Simulation summary

Calculations on tetragonal ordered Ge$_{0.5}$Si$_{0.5}$O$_{2}$ [P-42$_{1}$m] (pressurized to 2.5 GPa) with PBE0@PBE yield a calculated band gap of 5.99 eV. Calculations on a nanosheet of ZrPtS$_{2}$Se$_{2}$ (+3% uniaxial strain along the shortest lattice vector) with HSE06@PBE yield a calculated band gap of 1.22 eV. Calculations on Ge4SSe3 [Pm] with HSE06@PBE yield a calculated band gap of 1.23 eV. When GeS0.25Se0.75 (alloy, Pnma) is measured, the band gap is 1.27 eV (nanostructure, diffuse reflectance). With PBE+D2, we obtain for NaSnN [P63mc] a calculated band gap of 1.05 eV. With PBEsol, we obtain for Hf2TiVSe8 [Pm] a calculated band gap of 0.00 eV. With revTPSS, we obtain for orthorhombic MgAlB$_{2}$C$_{2}$ [Pmm2] a calculated band gap of 0.00 eV. Calculations on trigonal Se [P3$_{1}$21] with r2SCAN yield a calculated band gap of 1.30 eV. When it is measured, the band gap is 1.8 eV (0 K). With PBEsol, we obtain for GeBiSbS4 [I-4m2] (on the lattice of GeBiSbSe4) a calculated band gap of 0.00 eV.